Computed values

When CuYSe2 (R-3m) is calculated with DFT-PBEsol (remark: without LO-TO splitting), the maximum zone-center phonon frequency (no LO-TO splitting) is 326 cm⁻¹.
We ran PBE0-1/3 on YIn3Sb2Se6 (Cm) and found that its calculated E_g^dir is 2.377 eV.
We ran DFT-PBEsol on ScYRb2Se4 (P2/m) (-1.2% uniaxial strain along [001]) and found that its volume per atom is 28 Å3/atom.
We ran EAM (force field) on Co2FeAl (Fm-3m) and found that its volume per atom is 12 Å3/atom.
We ran PET-OMat-S (machine-learned potential) on B19 AuTi (remark: without LO-TO splitting) and found that its maximum zone-center phonon frequency (no LO-TO splitting) is 196 cm⁻¹.
When AlTiN2 (I41/amd) is calculated with DFT-PBEsol, the ΔE_f is -1.5 eV atom⁻¹.
We ran HSE06+D3 on NaH2I (P21/m) (remark: without LO-TO splitting) and found that its maximum zone-center phonon frequency (no LO-TO splitting) is 4344 cm⁻¹.
We ran PET-MAD-S 1.6 (machine-learned potential) on platinum(II) sulfide (P42/m) (-4.5% uniaxial strain along [110], other dimensions held) and found that its strain-induced change in total energy is 26.51 meV/atom and its uniaxial stress σ (positive in tension) is -11.38 GPa.
We ran PET-OMat-S (machine-learned potential) on FeCo3Pd2 (P2/m) (remark: without LO-TO splitting) and found that its maximum zone-center phonon frequency (no LO-TO splitting) is 258 cm⁻¹.
When GaS (3-layer polytype, R-3m) is measured, the band gap is 2.55 eV (film, room-temperature photoluminescence). We ran TPSSh on GaS (R-3m) (-1% uniaxial strain along [0001]) and found that its calculated E_g^dir is 2.369 eV.
When CuTiY (P4/nmm) (on the lattice of YScCu) is calculated with DFT-HSE06, the calculated E_gap is 0.0 eV.
When Sn2ZrO6 (P-31m) is calculated with DD-RSH-CAM, the calculated E_g^dir is 6.313 eV.
We ran optB88-vdW on ZnLi3 (I4/mmm) and found that its volume per atom is 16 Å3/atom.
When Rh2WMg (P4/mmm) (+4.5% biaxial strain in the (100) plane, other dimensions held) is calculated with DFT (LDA), the D(E) averaged from about 0.2 eV below to about 0.2 eV above E_F is 0.725 states/eV per atom and the average band velocity magnitude at E_F is 4.482 10⁵ m/s.
When Al2IClBr4 (P1) is calculated with HSE06+D3(BJ), the volume per atom is 27 Å3/atom.
When HfSnPt2Se8 (P2/m) (+2.4% uniaxial strain along [100], other dimensions held) is calculated with TASK, the calculated E_g^dir is 1.182 eV.